First-principles data

r2SCANh run on SrMg2Bi2 (P-3m1) finished: cell volume per atom = 32.0 Å3/atom
DFT (r2SCAN) run on SrBi3 (Pm-3m) finished: cell volume per atom = 32.2 Å3/atom
DFT (r2SCAN) run on Nb3Sb (I-42m) finished: cell volume per atom = 19.2 Å3/atom [lab value: Nb3Sb (Pm-3n): volume 18.24 Å³/atom (diffraction)]
r2SCAN+rVV10 run on laitakarite (Bi4Se3) (R-3m) finished: cell volume per atom = 30.7 Å3/atom [lab value: volume 30.08 Å³/atom (diffraction)]
DFT (r2SCAN) run on GdCu4Au (F-43m) finished: cell volume per atom = 14.9 Å3/atom
hybrid DFT (HSE06) run on rock-salt YN (Fm-3m) finished: cell volume per atom = 14.6 Å3/atom [lab value: volume 14.65 Å³/atom (diffraction)]
r2SCAN+rVV10 run on SrPd3In2 (P6/mmm) finished: cell volume per atom = 20.8 Å3/atom
r2SCAN+rVV10 run on Ag3BiTe4 (I-42m) finished: cell volume per atom = 33.3 Å3/atom